DFT results

1. ordered Hf₀.₅Zr₀.₅O₂ [Pc, No. 7]: PBE mean electron mass 1.95 m_e
2. Bi1 K2 Nb1 O6 [P4/mmm, No. 123]: SevenNet-0 (machine-learned potential) bulk modulus 109 GPa
3. BeZn4S5 [I-4m2]: PET-OMAD-S (machine-learned potential) volume 18.1 Å³/atom
4. C1 N1 Ti1 V1 [P4/mmm, No. 123]: PW91 (remark: doubtful: it includes the strain energy of another functional's geometry) energy of formation -0.98 eV/atom
5. WMoS2Se2 [Pm]: PBE+D3(BJ) hole mass (harmonic mean over directions) 0.792 m_e
6. Cs4WTeO6 [P3]: LDA static permittivity 7.5
7. Hf2ZrV [Imm2], +0.5% biaxial strain in the (001) plane: PBEsol density of states within about 0.2 eV of the Fermi level 1.372 states/eV per atom, mean Fermi velocity 2.242 10⁵ m/s, spin polarisation near the Fermi level -34.53 %, largest spin moment on one atom 1.895 μB
8. Fe3 Zn1 [Pm3̄m, No. 221]: PBEsol density of states within about 0.2 eV of the Fermi level 0.929 states/eV per atom, mean Fermi velocity 2.830 10⁵ m/s, spin polarisation near the Fermi level 11.83 %, shear modulus (Hill average) 59.14 GPa, Young's modulus (Hill average) 155.5 GPa, elastic constant C11 160.9 GPa
9. Pb1 S1 Se1 Zn1 [R3m, No. 160]: PBEsol density of states within about 0.2 eV of the Fermi level 0.036 states/eV per atom
10. B2 C2 Cd3 Pb3 [P6̄m2, No. 187]: AM05 density of states within about 0.2 eV of the Fermi level 0.404 states/eV per atom
11. In6S7 [P21/m], on the lattice of In6Se7: HSEsol theoretical smallest direct gap 1.179 eV; vs experiment: unstrained In6S7 (P21/m): band gap = 0.64 eV (single crystal, electrical conductivity and Hall coefficient against temperature)
12. Hf1 Se1 Te1 [P6̄m2, No. 187]: PBE+D3(BJ) density of states within about 0.2 eV of the Fermi level 0.352 states/eV per atom
13. Ca3 O4 Zn1 [Pm3̄m, No. 221]: LDA (VWN) (remark: doubtful) hole mass (harmonic mean over directions) 1.063 m_e
14. Cl1 La1 O1 [P4/nmm, No. 129]: PBEsol elastic constant C33 101.8 GPa, elastic constant C44 32.84 GPa, Poisson's ratio (Hill average) 0.293, longitudinal speed of sound in a polycrystal 4.844 km/s, transverse speed of sound in a polycrystal 2.619 km/s, elastic Debye temperature 326.8 K
15. WAs [I41md]: HSE06 theoretical band gap 0.00 eV
16. Ge1 Hf1 Ni1 [F4̄3m, No. 216], biaxially strained by +1% in the (001) plane: PBEsol lowest optical phonon at the zone centre (negative if imaginary) 191.3 cm⁻¹
17. Ni1 Ru3 [Pmmm, No. 47]: PBE theoretical band gap 0.00 eV
18. rock-salt TiC [Fm3̄m, No. 225]: revPBE volume 10.3 Å³/atom; vs experiment: volume = 10.13 Å³/atom (diffraction)
19. ordered Ge₁.₅Si₁.₅N₄ [C2, No. 5], biaxially strained by -2% in the (100) plane: PBEsol mean electron mass 0.41 m_e
20. ZnGeCSe [I212121], +1.5% biaxial strain in the (100) plane: PBEsol volume 16.8 Å³/atom
21. Si-I: PBEsol shear modulus (Hill average) 61.22 GPa, Young's modulus (Hill average) 150.8 GPa, elastic constant C11 156.2 GPa, elastic constant C12 62.37 GPa, elastic constant C44 73.18 GPa; vs experiment: shear modulus = 66.6 GPa (isotropic aggregate from single-crystal data), Young's modulus = 160 GPa (diamond), C11 = 165.7 GPa (diamond cubic, single crystal, 300 K, picosecond acoustics phonon imaging), C12 = 64 GPa (cubic, single crystal, 298 K, adiabatic), C44 = 79.6 GPa (diamond, single crystal, pure)
22. O2 Sn1 Zn1 [P4mm, No. 99]: PBE+D3(BJ) (remark: doubtful) mean electron mass 0.32 m_e
23. Al2 Ga1 N3 [Immm, No. 71], biaxially strained by -1% in the (001) plane: PBE theoretical band gap 2.56 eV; vs experiment: Al2 Ga1 N3 (alloy, P63mc): band gap = 4.87 eV (film, optical transmittance and reflectance)
24. Li2 Mn1 N2 [P3̄m1, No. 164], -1.5% uniaxial deformation along [11̄00]: PET-OMat-S (machine-learned potential) lowest optical phonon at the zone centre (negative if imaginary) 293.7 cm⁻¹
25. WC-type MoN [P6̄m2, No. 187], +2.4% (0001) biaxial strain, out-of-plane dimension fixed: PBEsol density of states within about 0.2 eV of the Fermi level 0.567 states/eV per atom, mean Fermi velocity 6.007 10⁵ m/s, energy relative to the unstrained cell 27.79 meV/atom, mean in-plane stress, positive in tension 17.78 GPa
26. Al3 As2 Sb1 [Cm, No. 8]: PBEsol (remark: doubtful) hole mass (harmonic mean over directions) 0.384 m_e
27. Pd1 Pt1 Si2 [P2₁/m, No. 11], -1% uniaxial deformation along [010]: PBEsol volume 14.7 Å³/atom
28. Pd2 Pt4 Si3 [Amm2, No. 38], shear strain of +1.12% between the [010] and [100] directions: rev-vdW-DF2 density of states within about 0.2 eV of the Fermi level 0.231 states/eV per atom
29. Hf1 N5 Nb2 Ti2 [R3m, No. 160]: RPBE (remark: doubtful: it includes the strain energy of another functional's geometry) energy of formation -1.24 eV/atom
30. I2 Ni1, sheet: PW91+U lowest optical phonon at the zone centre (negative if imaginary) 61.82 cm⁻¹
31. ZrMoN2 [P-6m2], -1% biaxial strain in the (10-10) plane: PBE (remark: doubtful) mean Fermi velocity 2.500 10⁵ m/s
32. Cu3 Pt1 [Pm3̄m, No. 221], at 5 GPa: revTPSS volume 12.1 Å³/atom